We ran HSE03 on YGa2N3 [P-3m1] and found that its calculated bandgap energy is 2.03 eV.
When tetragonal ordered Ge0.5Si0.5C [P-4m2] is calculated with GGA-PBEsol, the lowest optical-branch frequency at the BZ center (negative for an imaginary mode) is 282.2 1/cm, the one-third of the trace of the high-frequency dielectric tensor is 7.577 and the isotropically averaged refractive index n(λ → ∞) is 2.753.
We ran GGA-PBEsol on cubic ordered PtIn1.25Ga0.75 [P-43m] and found that its formation enthalpy is -0.48 eV per atom.
We ran r²SCAN on monoclinic Ni3PdSi4 [Pm] and found that its formation enthalpy is -0.46 eV per atom.
We ran rev-vdW-DF2 on orthorhombic SbBN2 [Cmm2] (remark: doubtful) and found that its b lattice parameter is 6.179 angstrom.
When tetragonal VRuBi2O6 [P4/mmm] is calculated with r²SCAN (remark: doubtful: it includes the strain energy of another functional's geometry), the formation enthalpy is -1.31 eV per atom.
We ran GGA-PBE on monoclinic ordered Mg0.5Zn0.5WO4 [P2] (under biaxial strain of +2% in the (001) plane, other dimensions fixed) and found that its mean nearest-neighbour distance is 1.898 angstrom, its d_min(Mg–first shell) is 2.102 angstrom and its maximum first-shell bond length around magnesium is 2.260 angstrom.
We ran optB88-vdW on tetragonal copper(I) bromide [P4/nmm] (constrained to the CuI lattice) (remark: without LO-TO splitting) and found that its highest Γ-point phonon frequency is 147 1/cm. In experiments on unstrained CuBr (F-43m), the highest zone-centre phonon is 138 cm⁻¹ (single crystal, 80 K, Raman).
When rhombohedral Li9P2N [R-3m] ((10-10) in-plane biaxial strain of -3%) is calculated with GLLB-SC, the electron effective mass m* is 0.42 m_e.
We ran GW (G0W0 from PBE) on rhombohedral YGaN2 [R3m] and found that its calculated E_g^dir is 2.141 eV.
We ran SevenNet-l3i5 (machine-learned potential) on NbZrP [Pnma] and found that its formation enthalpy is -0.86 eV per atom.
When monoclinic AlSc3YN5 [Cm] ((010) in-plane biaxial strain of +0.5%) is calculated with GGA-PBEsol, the unit-cell parameter a is 10.00 angstrom, the b lattice parameter is 4.513 angstrom, the unit-cell parameter c is 7.067 angstrom, the ρ is 4.668 g cm⁻³, the mean nearest-neighbour distance is 2.152 angstrom and the d_min(N–first shell) is 2.058 angstrom.
When cubic AlV4Te8 [F-43m] (constrained to the Nb4AlTe8 lattice) is calculated with GGA-PBE (remark: doubtful), the average DOS within approximately ±0.4 eV of the Fermi level is 0.448 states/eV per atom and the spin polarisation of the electronic states near the Fermi level is 70.33 %.
When Sr2AlBiO6 [P4/mmm] is calculated with GGA-PBEsol, the formation enthalpy is -2.25 eV per atom.
We ran PET-OMat-S (machine-learned potential) on tetragonal Al6CuCoMo [I4mm] (remark: without LO-TO splitting) and found that its highest Γ-point phonon frequency is 339 1/cm.
When cubic diiridium phosphide [Fm-3m] is calculated with GGA-PBE, the average DOS within approximately ±0.2 eV of the Fermi level is 0.307 states/eV per atom and the mean Fermi speed is 9.696 10⁵ m/s.